Simulation summary

We ran rVV10 on triclinic C4H5N3O5 (P-1, triclinic) (-0.75% (001) biaxial strain) and found that its volume per atom is 9 Å³/atom. In experiments on unstrained C4H5N3O5 (P-1), the volume is 9.84 Å³/atom (170 K, diffraction).

We ran GGA-PBEsol on hexagonal Mn5Co (P-62m, hexagonal) and found that its volume per atom is 10 Å³/atom.

When orthorhombic Ru3Ga2B2 (Cmmm, orthorhombic) (uniaxial strain ε = +3.6% along [001]) is calculated with HSE, the average DOS within approximately ±0.2 eV of the Fermi level is 0.347 states/eV per atom, the energy difference ΔE with respect to the unstrained lattice is 14.73 meV atom⁻¹ and the σ (uniaxial, tension positive) is 10.50 GPa.

We ran r²SCAN on rhombohedral Fe3Si2 (R-3m, rhombohedral) (-1.5% (0001) biaxial strain) (remark: doubtful) and found that its volume per atom is 13 Å³/atom.